{"compound": "ordered Zr₀.₅Ti₀.₅GeSe", "space_group": "#99", "method": "DFT (r2SCAN)", "calculated bandgap [eV]": 0.00}
{"compound": "Ca₂LaPt₂PdGa₃", "space_group": "#38", "system": "at 6 GPa", "method": "SG4", "atomic volume [Å3/atom]": 18.8}
{"compound": "2H-SiC", "space_group": "P63mc", "method": "DFT (r2SCAN)", "atomic volume [Å3/atom]": 10.3, "expt.": "volume = 10.34 Å³/atom (diffraction)"}
{"compound": "In₃Ga₃PSb₅", "space_group": "#25", "system": "-3.6% biaxial strain in the (001) plane, other dimensions held", "method": "hybrid DFT (HSE06)", "density of states N(E) averaged over approximately EF ± 0.4 eV [states/eV per atom]": 0.303}
{"compound": "NaUS₄", "space_group": "#166", "method": "MS-PBEl", "density of states N(E) averaged over approximately EF ± 0.2 eV [states/eV per atom]": 0.765}
{"compound": "Y₂FeC₂", "space_group": "#12", "method": "MS-PBEl", "remark": "doubtful: the cells may be in different spin or electronic states, so their differences needn't come from the stated change", "magnetic moment per atom [μB per atom]": 0.22}
{"compound": "Ag₃Cu₂NiSn₂", "space_group": "#160", "system": "at 16 GPa", "method": "DFT (r2SCAN)", "change in cell volume [%]": -10.37}
{"compound": "PbMgLa2O5", "space_group": "Immm", "method": "PBEsol+D3", "atomic volume [Å3/atom]": 14.9}
{"compound": "β-WP₂", "method": "PET-MAD-S 1.6 (machine-learned potential)", "atomic volume [Å3/atom]": 14.8, "expt.": "volume = 14.64 Å³/atom (diffraction)"}
{"compound": "PbP₂O₆", "space_group": "#162", "system": "at 7.5 GPa", "method": "DFT-LDA", "directional harmonic mean hole mass ⟨1/mh*⟩⁻¹ [mₑ]": 0.539}
{"compound": "ordered In₀.₂₅Al₀.₇₅As₀.₅Sb₀.₅", "space_group": "#156", "method": "WC", "calculated bandgap [eV]": 0.00}
{"compound": "tetragonal CaTiO₃", "system": "-1.5% biaxial strain in the (001) plane", "method": "DFT (r2SCAN)", "E_strained − E_unstrained [meV/atom]": 5.759, "average in-plane stress (σxx + σyy)/2 (tensile > 0) [GPa]": -5.242}
{"compound": "IrTe₆Br₃", "space_group": "#167", "system": "+1.5% uniaxial strain along [0001]", "method": "r²SCAN+rVV10", "directional harmonic mean hole mass ⟨1/mh*⟩⁻¹ [mₑ]": 0.633, "E_strained − E_unstrained [meV/atom]": 1.239, "uniaxial tensile stress (negative in compression) [GPa]": 0.878}
{"compound": "NiAs-type PtSn", "system": "+2.4% shear strain between [11-20] and [1-100]", "method": "DFT (r2SCAN)", "avg. NN distance rNN [angstrom]": 2.748, "smallest first-neighbour distance of tin [angstrom]": 2.754, "distance from tin to the furthest atom in its first coordination sphere [angstrom]": 2.758}
{"compound": "Pt₈Li", "space_group": "#139", "method": "DFT (r2SCAN)", "crystal density [g/cm^3]": 19.52, "avg. NN distance rNN [angstrom]": 2.699, "lattice parameter a [angstrom]": 8.274, "unit cell dimension c [angstrom]": 3.897, "average Li-site bond length (12 nearest neighbors) [angstrom]": 2.717}
{"compound": "MnIr₃", "space_group": "#221", "method": "PBEsol+DMFT", "maximum PM-phase persistent d-shell moment [μ_B]": 1.687, "instantaneous d-shell moment (maximum over sites) [μ_B]": 2.593, "mass enhancement factor": 2.363}
{"compound": "TaNbW2Co8", "space_group": "P3m1", "system": "-1.5% uniaxial strain along [1-100]", "method": "MS1", "density of states N(E) averaged over approximately EF ± 0.4 eV [states/eV per atom]": 1.285}
{"compound": "ordered Ba₀.₂Ca₀.₈Te₀.₆Se₀.₄", "space_group": "#8", "method": "hybrid DFT (HSE06)", "atomic volume [Å3/atom]": 32.0}
{"compound": "NbAl₆", "space_group": "#12", "method": "DFT (r2SCAN)", "density of states N(E) averaged over approximately EF ± 0.2 eV [states/eV per atom]": 0.457, "shear modulus (VRH average) [GPa]": 41.16, "VRH-averaged elastic modulus E [GPa]": 109.2, "isotropic Poisson ratio (VRH)": 0.326, "longitudinal wave velocity of the polycrystalline aggregate [km s⁻¹]": 6.567, "isotropic aggregate VS [km s⁻¹]": 3.336}
{"compound": "CH₈AsN₃O₄", "space_group": "#14", "system": "at 4 GPa", "method": "r²SCAN+D3(BJ)-ATM", "calculated bandgap [eV]": 4.60}
{"compound": "Y₃Sc₃Al₂N₈", "space_group": "#160", "system": "+0.75% uniaxial strain along [1-100]", "method": "PET-OMAD-S (machine-learned potential)", "atomic volume [Å3/atom]": 11.6}
{"compound": "Ba₂HfBiO₆", "space_group": "#12", "method": "mBEEF", "density of states N(E) averaged over approximately EF ± 0.4 eV [states/eV per atom]": 0.193}
{"compound": "CsOsF₆", "space_group": "#166", "method": "DFT-LDA", "atomic volume [Å3/atom]": 16.4}
{"compound": "CO₂", "space_group": "#136", "system": "at 8 GPa", "method": "LAK", "conduction-band effective mass [mₑ]": 0.74}